Crystal, Space group, System, Theory, Remark, Result, lab value
ScHfIr4, F-43m, -, SCAN, -, density of states within about 0.2 eV of the Fermi level 0.610 states/eV per atom, -
WSi2, Fm-3m, -, PBE, -, formation energy 0.52 eV per atom, "WSi2 (tetragonal, I4/mmm): formation enthalpy -22.4 kcal/mol"
MgGeTe3, Pm, -1.2% biaxial strain in the (001) plane, PBE0, "doubtful: the step to a band edge, which was taken from another method's bands, may not hold here", calculated band gap 1.41 eV, -
CoNi4Si10, I4/m, -1% biaxial strain in the (001) plane, GFN1-xTB (tight binding), -, "energy relative to the unstrained cell 1.952 meV/atom; mean in-plane stress, positive in tension 1.051 GPa", -
V2GeO4F2, Pnma, -1% biaxial strain in the (100) plane, r2SCAN, -, magnetic moment 0.44 μB per atom, -
PbTi2SnO6, P4/mmm, -, MACE-MPA-0 (machine-learned potential), -, elastic constant C44 87.92 GPa, -
GaP, R-3m, +0.75% biaxial strain in the (0001) plane, LDA, -, volume 20.3 Å³ per atom, unstrained GaP (F-43m): volume 20.24 Å³/atom (diffraction)
Si3GeN4SeO, P1, +0.75% biaxial strain in the (100) plane, revTPSS, -, electron effective mass 0.43 electron masses, -
Zr3S, P6322, -, PBEsol, -, volume 21.1 Å³ per atom, -
L12 AuAg3, Pm-3m, -, AM05, -, volume 16.7 Å³ per atom, -
B6P, R-3m, "+2% biaxial strain in the (10-10) plane, other dimensions held", HSE06@PBE, -, calculated smallest direct gap 3.444 eV, -
Mg2Zn3S4Se, R3m, +1.5% uniaxial strain along [11-20], PBE, -, lattice constant a 3.952 Å; lattice constant c 48.55 Å; density 3.393 g/cm³; mean distance to the nearest neighbour 2.401 Å; shortest distance from S to its first shell of neighbours 2.357 Å; longest distance from S to its first shell of neighbours 2.470 Å, -
In3GaAl2N6, Cm, +1% biaxial strain in the (100) plane, PBE, -, electron effective mass 0.12 electron masses, -
ReSSe, -, ultrathin sheet, PBE, doubtful, work function 4.22 eV, -
YRu3Si2, P6/mmm, "-3% biaxial strain in the (0001) plane, other dimensions held", PBEsol, -, "energy relative to the unstrained cell 40.70 meV/atom; mean in-plane stress, positive in tension -14.41 GPa", -
MgZn2O3, P3m1, P3m1 order with 33% unlike pairs, PBEsol, -, volume 11.9 Å³ per atom, -
Cs2PtCl3I3, R3m, -, PBEsol, -, formation energy -1.17 eV per atom, -
In3B3P4As2, Cm, -, PBE, -, mean distance from the B site to its 4 nearest neighbours 2.182 Å, -
GeSb2Se4, I-4m2, at 1 GPa, PBEsol, -, change in volume -1.657 %, -
V2S3Te, Imm2, on the lattice of Mo2S3Te, LDA, -, density of states within about 0.4 eV of the Fermi level 0.755 states/eV per atom; spin polarisation near the Fermi level -7.97 %; largest spin moment on one atom 0.499 μB, -
Hf3ZrSe8, P-42m, -, PBEsol, -, density 7.568 g/cm³; mean distance to the nearest neighbour 2.644 Å; lattice constant a 6.474 Å; lattice constant c 6.588 Å; mean distance from the Se site to its 2 nearest neighbours 2.682 Å, -
Al3N2P, Imm2, -, PBE, -, shear modulus (Hill average) 82.25 GPa; Young's modulus (Hill average) 206.1 GPa, -
MgZn4S5, R3m, at 8 GPa, LDA, -, electron effective mass 0.20 electron masses, -
SiO2, Cc, -, PBEsol, -, volume 15.5 Å³ per atom, volume 14.74 Å³/atom (diffraction)